Calculated properties

Within r²SCAN, Sc₂SiAl [Pmma, No. 51] is found to have a density of states within about 0.2 eV of the Fermi level of 0.708 states/eV per atom.

Zn₄Te₃O [P4̄3m, No. 215] was studied in r²SCAN, where its volume equals 23 Å³ per atom.

Within optB88-vdW, Ag₂HgSnS₄ [I4̄2m, No. 121] is found to have a lowest optical phonon at the zone centre (negative if imaginary) of 22.79 cm⁻¹.

Within rVV10, Ga₂Se₂S₃ [C2/m, No. 12] is found to have a bulk modulus of 26 GPa.

Ca₄Ag₃AuSb₄ [Imm2, No. 44] was studied in r2SCAN+SOC, where its formation energy equals -0.8 eV per atom.

Within r²SCAN, MnCo2Ga3 [P4/mmm] (-3.6% biaxial strain in the (110) plane) is found to have a volume of 12 Å³ per atom.

MnFe₃ [Pm3̄m, No. 221] was studied in HSE, where its formation energy equals 0.1 eV per atom.

TiMn2Ga [Fm-3m] (on the lattice of WMn2Ga) was studied in r²SCAN (remark: doubtful), where its mean distance to the nearest neighbour equals 2.640 Å and its mean distance from the Ti site to its 8 nearest neighbours equals 2.640 Å.

InAl3P3Sb [Pmm2] (-1.5% biaxial strain in the (001) plane) was studied in r²SCAN, where its energy relative to the unstrained cell equals 3.898 meV/atom and its mean in-plane stress, positive in tension equals -1.774 GPa.

Within PET-OMat-S (machine-learned potential), Zr₃FeO [Pm3̄m, No. 221] (on the lattice of Zr3TiO) (remark: without LO-TO splitting) is found to have a highest zone-center phonon frequency of 490 cm⁻¹.

Within SevenNet-0 (machine-learned potential), CaLaNiCu [Amm2, No. 38] (remark: without LO-TO splitting) is found to have a highest zone-center phonon frequency of 157 cm⁻¹.

Within r²SCAN, CdPbSe₂ [C2/m, No. 12] (remark: doubtful) is found to have a mean electronic relative permittivity of 13.61 and a long-wavelength refractive index (mean over directions) of 3.690.

Within CHGNet 0.3.0 (machine-learned potential), BaNiSO [Cmcm, No. 63] is found to have a bulk modulus of 41 GPa.

ordered Rb₀.₅Na₀.₅InSi [P4mm, No. 99] was studied in r2SCAN+SOC, where its formation energy equals 0.0 eV per atom.

Within HLE17, ordered Sr₀.₅Ca₀.₅TiN₂ [P4mm, No. 99] is found to have a hole mass (harmonic mean over directions) of 0.516 m_e.

Experimentally, GeS2 (I-42d) at ambient pressure has a volume of 22.88 Å³/atom (diffraction). Within BEEF-vdW, GeS2 [I-42d] (at 2 GPa) is found to have a volume of 23 Å³ per atom.